DFT results

With GGA-PBEsol, we obtain for O6 Pb3 Ti1 (#100) an electronic contribution to the dielectric constant of 6.50, a lowest zone-center optical phonon frequency of 38 cm-1, a highest optical phonon frequency for q → 0 including the nonanalytic term of 830 cm-1 and an average polar-mode frequency ⟨ω⟩ of 69 cm-1.

With HSE06 with spin-orbit coupling, we obtain for Br3 Cd2 I1 (#6) a uniaxial spin fraction at the CB edge (HSE06) of 53 %, a CBM spin splitting (HSE06) of 1 meV, a HSE06+SOC band gap of 3.22 eV, a HSE06 share of the spin texture along one axis near the VBM of 91 %, a HSE06 spin-splitting energy ΔE at the VBM of 28 meV and a Rashba parameter at the conduction band minimum (HSE06) of 0.11 eV Å.

With r2SCAN+rVV10, from the Fermi surface, we obtain for Ba1 Ge4 Si2 (#63) an average unscreened plasma frequency of 4.65 eV.

Calculations on Ba1 O8 Re2 (#148) with r²SCAN yield a V/N of 24.0 Å3/atom.

With AMSET (r2SCAN's bands fitted to HSE06's, with spin-orbit coupling), we obtain for BiScBr6 (R3) (temperature: 300, bands: hse06, carriers: holes, doping: 19) a Fröhlich scattering fraction for holes in the impurity-free crystal at 300 K of 94 %, a polar optical phonon scattering rate of holes in the pure crystal at 300 K of 338.2 per ps, an AMSET electrical conductivity at 300 K for a hole concentration of 10¹⁹ cm⁻³ of 6 S/cm and a Seebeck coefficient calculated with AMSET at 300 K and a hole concentration of 10¹⁹ cm⁻³ of 419 μV K⁻¹.

Calculations on B1 K3 P2 (#14) with r2SCAN+rVV10 yield a crystallographic density Dx of 1.77 g cm⁻³, a ΔE vs. competing phases of 17 meV/atom and a cohesive energy per atom of 3.22 eV atom⁻¹. Experimentally, B1 K3 P2 (monoclinic) has a density of 1.802 g/cm³ (single crystal, X-ray density).

With a learned potential, quasi-harmonic to first order, on a structure that the potential relaxed and DFT didn't, we obtain for Pr2MgAu5Cd2 (R-3m) an αc (300 K, MLIP) of 12.9 ppm/K.

Calculations on Tl2ZrSnS4 (C2/c) with HSE yield a calculated minimum direct band gap of 1.97 eV.

With r2SCAN+rVV10, we obtain for K2 Si1 Te3 (#36) a V/N of 42.2 Å3/atom.

Calculations on AgO (I41/acd) with r²SCAN yield a formation energy from the elements of -0.12 eV atom⁻¹. In the lab, Ag2O2 (P21/c) shows a formation enthalpy of -24.28 kJ/mol.

Calculations on CaIn2O4 (Fd-3m) with a calculation of effective masses (r2SCAN on HSE06's structure, without spin-orbit coupling) yield an average effective mass of holes with the r²SCAN functional of 3.31 m₀, an electron density-of-states effective mass of 0.32 m₀, an electron effective mass in the lightest direction of 0.32 m₀, an electron effective mass in the heaviest direction of 0.32 m₀, a vertical energy gap from the conduction band edge to the next band up of 3.51 eV and a hole DOS mass of 9.21 m₀.

With r2SCAN+rVV10, we obtain for Cl1 Li1 O2 (#12) (remark: without LO-TO splitting) a highest phonon wavenumber at q = 0 (without LO–TO splitting) of 879 cm-1.

With HSE, we obtain for K2BaSbH (P4/mmm) a calculated energy gap of 1.12 eV.

Calculations on As1 Pd1 Po1 (#198) with r2SCAN+rVV10 yield a formation energy from the elements of -0.24 eV atom⁻¹.

With PBEsol, with the gap widened to HSE06's, we obtain for Cs2 Hg1 O2 (#139) (carriers: electrons) an ε∞ (scissor-corrected to the HSE06 gap) of 3.0 and a static dielectric constant ε0 with a scissor correction to the HSE06 gap of 9.4.

Calculations on Au2 P5 Zn1 (#216) with a learned potential, quasi-harmonic to first order, on a structure that the potential relaxed and DFT didn't yield an orientationally averaged coefficient of linear thermal expansion α at 300 K from a machine-learned interatomic potential of 13.5 ppm/K, a mean linear thermal expansion coefficient from 300 to 1000 K predicted by a machine-learning potential of 14.3 ppm/K, a thermodynamic Grüneisen parameter at 300 K computed with a machine-learned interatomic potential of 2.08, a (∂P/∂T)_V at 300 K from a machine-learned interatomic potential of 4.21 MPa/K, a linear thermal expansion coefficient along the a axis at 300 K from a machine-learning potential of 13.5 ppm/K and an αb (300 K, MLIP) of 13.5 ppm/K.

With r²SCAN, we obtain for B6 Na1 Ta1 W1 (#166) a net spin moment of 0.00 μB/atom.

With PBEsol, quasi-harmonic to first order, we obtain for Ge2 Pt1 Th2 (#186) a direction-averaged linear CTE at 300 K from PBEsol of 9.6 ppm/K, a DFT-PBEsol average linear TEC in the range 300–1000 K of 10.0 ppm/K and a PBEsol Grüneisen parameter γ at 300 K of 1.81.

Calculations on As1 K3 O3 (#198) with r²SCAN yield a net spin moment of 0.00 μB/atom.

With HSE, we obtain for As1 Cl2 Si1 (#12) a calculated minimum direct band gap of 3.04 eV.

With r²SCAN, we obtain for B12 Y1 (#225) a V/N of 8.1 Å3/atom. When B12 Y1 (Fm-3m) is measured, the volume is 8.11 Å³/atom (diffraction).

With r2SCAN+rVV10, we obtain for Ba1 H8 Mg2 Rh1 (#166) a formation energy from the elements of -0.43 eV atom⁻¹.

Calculations on Ag2 Ge1 S4 Sr1 (#23) with r2SCAN+rVV10 yield a crystallographic density Dx of 4.73 g cm⁻³, a ΔE vs. competing phases of -24 meV/atom and a cohesive energy per atom of 3.97 eV atom⁻¹. Experiment gives Ag2 Ge1 S4 Sr1 (tetragonal, I-42m) a density of 4.688 g/cm³ (calculated from X-ray cell).

With HSE06 with spin-orbit coupling, we obtain for GaAsBr (P-3m1) a difference between the direct and fundamental band gaps (HSE06+SOC) of 0.03 eV and a HSE06 energy gap without minus with spin-orbit interaction of 0.14 eV.